Simulation summary

formula & symmetry & case & functional & remark & result & experiment \\
\hline
AlMo3 & #71 & - & PBEsol & - & E_form -0.09 eV/atom & - \\
In6N2P3As & #156 & - & MACE-MPA-0 (machine-learned potential) & - & Voigt–Reuss–Hill shear modulus 25.80 GPa; VRH-averaged elastic modulus E 68.79 GPa; second-order elastic constant C11 106.2 GPa; second-order elastic constant C12 55.68 GPa; second-order elastic constant C13 42.95 GPa; second-order elastic constant C33 122.7 GPa & - \\
SrAgLiSi2 & I-4m2 & on the lattice of SrAgCuSi2 & r2SCAN & - & DOS near E_F (about ±0.2 eV) 0.334 states/eV per atom; unscreened plasma energy averaged over polarisation directions 4.973 eV; basal-plane Drude plasma energy ħω_p 4.558 eV; c-axis Drude plasma frequency 5.714 eV; ρ_0λ averaged over transport directions 14.52 10⁻¹⁶ Ω m²; ρλ perpendicular to the c-axis 16.86 10⁻¹⁶ Ω m² & - \\
BeLiP & #216 & - & PET-OMAD-S (machine-learned potential) & without LO-TO splitting & highest Γ-point phonon frequency 475 1/cm & - \\
LiAg3S2 & #166 & - & LDA & doubtful: it relaxed to a cell whose proportions differ from the given one's by over 8% & lowest Γ-point phonon frequency excluding acoustic modes (imaginary reported as negative) -57.96 1/cm & - \\
BaCN2 & #166 & - & G0W0+BSE & doubtful: the k-points may have missed a band edge, or a crossing of bands & E_b (lowest direct exciton) 1.319 eV & - \\
TaRuSb & F-43m & - & PBEsol+DMFT & - & max. long-lived d moment (PM state) 0.000 Bohr magnetons; maximum short-time (τ = 0) d-shell moment 1.439 Bohr magnetons & - \\
corundum V2O3 & - & under biaxial strain of -3% in the (10-10) plane & PBEsol & without LO-TO splitting & highest Γ-point phonon frequency 667 1/cm & - \\
Cu2BaGeS3Se & #1 & - & PBEsol & - & Voigt–Reuss–Hill shear modulus 20.15 GPa; VRH-averaged elastic modulus E 52.90 GPa; isotropic Poisson ratio (VRH) 0.313; polycrystalline longitudinal elastic wave velocity v_l 3.929 km s⁻¹; polycrystalline transverse sound velocity 2.051 km s⁻¹ & - \\
RhSrGe3 & #107 & P = 10 GPa & HSE06 & - & DOS near E_F (about ±0.2 eV) 0.261 states/eV per atom & - \\
TiBe5 & #191 & - & r2SCAN & - & E_form -0.22 eV/atom & - \\
ZnSrSi2N4 & #82 & - & PBEsol & - & E_form -0.97 eV/atom & - \\
HgCaSe2 & #166 & - & PET-OMat-S+D3(BJ) (machine-learned potential) & without LO-TO splitting & highest Γ-point phonon frequency 184 1/cm & - \\
CdSrF4 & #36 & - & DD-r2SCANH & - & computed band gap 8.93 eV & - \\
GaAl2Zr & #139 & - & r2SCAN & - & bulk modulus B 111 GPa & - \\
high-temperature hexagonal Al2BaO4 & - & ε_[0001] = -1.5%, uniaxial & MACE-MPA-0 (machine-learned potential) & - & atomic volume 15.4 A^3/atom & unstrained Al2BaO4 (P6322): volume = 14.82 Å³/atom (diffraction) \\